At the PBE+D3(BJ) level, orthorhombic ordered Mg0.5Zn0.5O (space group Pmma) shows a calculated maximum bandgap in the neighbourhood of the Fermi energy of 1.548 eV and a calculated HOMO-LUMO energy gap ΔEHL of 1.548 eV. Measurements on Mg0.5Zn0.5O (alloy, P63mc) find a band gap of 4.5 eV (film).

According to r²SCAN, Sb substituting for Pt in Cs2PtH6 (space group Fm-3m) (1 in 4) has a calculated maximum bandgap in the neighbourhood of the Fermi energy of 2.676 eV and a calculated HOMO-LUMO energy gap ΔEHL of 0.025 eV.